Calculated properties

At the HSE level, ordered Ge1.5Si1.5C [Pmm2, No. 25] (at 6 GPa) shows a volume of 15.1 Å³/atom.
In the lab, unstrained NbO (Pm-3m) shows a volume of 12.44 Å³/atom (diffraction). According to r2SCAN+D3(BJ), NbO (niobium monoxide) [Pm-3m, No. 221] (under biaxial strain of +2% in the (110) plane) has a volume of 12.7 Å³/atom.
According to OFR2, BaPt3P [P4mm, No. 99] has a volume of 19.1 Å³/atom.
At the MS1 level, Sr4Te3 [R-3m, No. 166] (+2% strain applied along the [11-20] axis) shows a volume of 42.5 Å³/atom.
According to PET-MAD-S 1.6 (machine-learned potential), Ag3TaSe2Te2 [Cmm2, No. 35] has a volume of 32.0 Å³/atom.
According to r²SCAN, TaNbV3 [Cm, No. 8] (at 12 GPa) has a volume of 14.4 Å³/atom.
According to r²SCAN, BaPdAs [P-6m2, No. 187] has a volume of 26.2 Å³/atom.
According to OFR2, B3AlP3As [Amm2, No. 38] has a volume of 14.4 Å³/atom.
According to HSE, CoN [F-43m] (-4.5% uniaxial strain along [110]) has a volume of 9.2 Å³/atom.
According to PBEsol+D3(BJ), BaGaPO [P3m1, No. 156] has a volume of 21.1 Å³/atom.
At the GGA-PBEsol level, BeHg2Se3 [Cmc21] shows a volume of 24.0 Å³/atom.
According to MACE-MPA-0 (machine-learned potential), Co2NiAl [P4/mmm, No. 123] (at 6 GPa) has a volume of 11.0 Å³/atom.
At the GGA-PBEsol level, RbZnAs [P4/nmm, No. 129] shows a volume of 25.4 Å³/atom.
Experimentally, unstrained InGaO3 (P63/mmc) has a volume of 11.42 Å³/atom (diffraction). According to rVV10, InGaO3 [Cmc2_1, No. 36] (+1.5% strain applied along the [100] axis) has a volume of 12.9 Å³/atom.
At the HSE level, ordered Sn0.25Si0.25Ge0.5 [P-4m2, No. 115] shows a volume of 24.8 Å³/atom.
In the lab, BaAg5 (P6/mmm) shows a volume of 21.94 Å³/atom (diffraction). At the MACE-MPA-0 (machine-learned potential) level, BaAg5 [F-43m, No. 216] shows a volume of 23.0 Å³/atom.
According to GGA-PBEsol, L12 NbCo3 has a volume of 11.5 Å³/atom.
According to PET-MAD-S 1.6 (machine-learned potential), K2AsF5 [I4mm] has a volume of 16.7 Å³/atom.
At the LDA level, MoCo [P4/mmm, No. 123] (under biaxial strain of +2% in the (001) plane) shows a volume of 12.5 Å³/atom.
At the PET-OMat-S (machine-learned potential) level, InAlGa2Sb3As [Pm, No. 6] shows a volume of 30.1 Å³/atom.
According to r²SCAN, ordered Hf0.5Ti0.5N [Pmma, No. 51] has a volume of 10.7 Å³/atom.
At the rVV10 level, In5AlP5As [P3m1] shows a volume of 26.2 Å³/atom.
At the HSE03 level, Ti5NbCN5 [P3m1, No. 156] shows a volume of 9.6 Å³/atom.
According to r²SCAN, WMoSi4C6 [P3m1, No. 156] has a volume of 11.2 Å³/atom.
According to LDA, NiCuBi2 [P-3m1, No. 164] has a volume of 19.4 Å³/atom.
Experiment gives GaN (P63mc) a volume of 11.52 Å³/atom (diffraction). According to r²SCAN, B1 gallium nitride has a volume of 9.4 Å³/atom.
According to vdW-DF3-opt1, Pb4GeS3Se2 [I4mm, No. 107] has a volume of 26.0 Å³/atom.
According to HSE, GaAsO3 [R3m, No. 160] has a volume of 12.6 Å³/atom.
According to rVV10, ordered Cd0.25Hg0.75O [Pm, No. 6] has a volume of 16.2 Å³/atom.
According to rev-vdW-DF2, FeRhCoSi [F-43m] (+2% uniaxial strain along [001]) has a volume of 11.9 Å³/atom.
According to LDA, ZnCd2HgSe4 [Cm, No. 8] has a volume of 26.1 Å³/atom.
When Ca3GeO (Pm-3m) is measured, the volume is 21.14 Å³/atom (diffraction). At the r²SCAN level, cubic antiperovskite Ca3GeO shows a volume of 20.8 Å³/atom.